- Hg2SSe in P3m1, (11-20) surface, 8.5 Å film: GGA-PBE VBM depth below vacuum 5.53 eV
- hafnium titanate(010) in P21/m, No. 11, t_film = 5.5 Å: GGA-PBE VBM depth below vacuum 7.32 eV
- silicon(111), hydrogen-terminated film, 15.7 Å thick: PW91 VBM depth below vacuum 4.81 eV
- Ge5Si2C(11-20) in P3m1, No. 156, t_film = 3.8 Å: GGA-PBE VBM depth below vacuum 4.64 eV
- rhombohedral Bi2Se3 in R-3m, sheet, 1 layer: HSE06@PBE VBM depth below vacuum 6.27 eV
- SnPtSe4, 2D form, -2% in-plane biaxial strain: r²SCAN+rVV10 VBM depth below vacuum 5.59 eV
- stannic oxide(0001) in P3221, No. 154, t_film = 6.4 Å: r2SCAN meta-GGA VBM depth below vacuum 8.43 eV; vs experiment: SnO2 (rutile, P42/mnm): ionisation energy = 8.5 eV
- In2GaAl2As5 in R3m, (11-20) surface, 4.1 Å film: GGA-PBEsol VBM depth below vacuum 5.37 eV
- anatase-type zirconium oxide(110) in I41/amd, No. 141, t_film = 7.1 Å: GGA-PBEsol VBM depth below vacuum 5.90 eV
- SnHfO3, 2D form: GGA-PBEsol VBM depth below vacuum 5.52 eV
- TiGeO4(001) in P-421m, No. 113, t_film = 5.9 Å: r2SCAN meta-GGA VBM depth below vacuum 8.31 eV
- α-gallia(0001), t_film = 6.8 Å: revPBE VBM depth below vacuum 6.93 eV
- InAlAsP(11-20) in P3m1, No. 156, t_film = 8.2 Å: GGA-PBEsol VBM depth below vacuum 5.40 eV
- arsenolamprite (arsenic), 2D form, number of layers: 1: DFT-LDA VBM depth below vacuum 4.87 eV
- In2SbBi(11-20) in R3m, No. 160, t_film = 9.5 Å: HSE06 hybrid DFT VBM depth below vacuum 4.63 eV
- MoWSe4 in C2/m, sheet, 1 layer: GGA-PBE VBM depth below vacuum 5.18 eV
- LiLaTiO4(100) in P4/nmm, No. 129, t_film = 5.6 Å: HSE06+D3(BJ)-ATM VBM depth below vacuum 5.41 eV
- MoSSe in Cm, No. 8, 2D form, 4-layer stack: r²SCAN+D3(BJ) (remark: doubtful) VBM depth below vacuum 5.33 eV
- silicon carbide in P-6m2, No. 187, 2D form, number of layers: 1: rev-vdW-DF2 VBM depth below vacuum 5.16 eV; vs experiment: SiC (phase not stated): ionisation energy = 6.46 eV (p-type; sum of electron affinity and band gap)
- titania(B), (001)-oriented surface, t_film = 6.3 Å: GGA-PBEsol VBM depth below vacuum 6.93 eV; vs experiment: TiO2 (P42/mnm): ionisation energy = 7.36 eV (single crystal, (001) face, photoelectron spectroscopy)
- lanthanum triiodide in R-3, No. 148, 2D form, 2-layer stack: PBE+D3(BJ) VBM depth below vacuum 6.72 eV
- hexagonal zinc telluride(11-20) in P63mc, No. 186, t_film = 10.9 Å: GGA-PBE VBM depth below vacuum 5.31 eV; vs experiment: ZnTe (phase not stated): ionisation energy = 5.76 eV (photothreshold)
- PbSn4Se5(110) in I4/mmm, No. 139, t_film = 12.0 Å: GGA-PBEsol VBM depth below vacuum 4.08 eV
- Mo3SeS2Te3, 2D form: GGA-PBEsol (remark: doubtful) VBM depth below vacuum 4.67 eV
- coloradoite (mercuric telluride), (110)-oriented surface, t_film = 9.4 Å: HSE06 hybrid DFT VBM depth below vacuum 5.41 eV; vs experiment: HgTe (F-43m): ionisation energy = 5.5 eV (photoelectric threshold)
- gallium(III) phosphide(110), t_film = 15.6 Å: PBEsol+SOC VBM depth below vacuum 5.33 eV; vs experiment: ionisation energy = 6.01 eV ((110) face)
- Si3H, sheet: WC VBM depth below vacuum 4.83 eV
- YScAlN3(11-20) in P3m1, No. 156, t_film = 4.8 Å: GGA-PBE VBM depth below vacuum 3.46 eV
- rock-salt barium telluride(110), t_film = 9.8 Å: GGA-PBE VBM depth below vacuum 3.64 eV; vs experiment: BaTe (cubic, Fm-3m): ionisation energy = 4.8 eV (298 K, photoelectric threshold)
- Cd5S4Se in R3m, (11-20) surface, 6.2 Å film: GGA-PBEsol VBM depth below vacuum 5.82 eV
- zinc(II) oxide(10-10), t_film = 5.7 Å: GGA-PBE VBM depth below vacuum 5.81 eV; vs experiment: ionisation energy = 8 eV ((10-10) face)
- Al5InTeSe3S2, 2D form: r²SCAN+D4 (remark: doubtful) VBM depth below vacuum 5.75 eV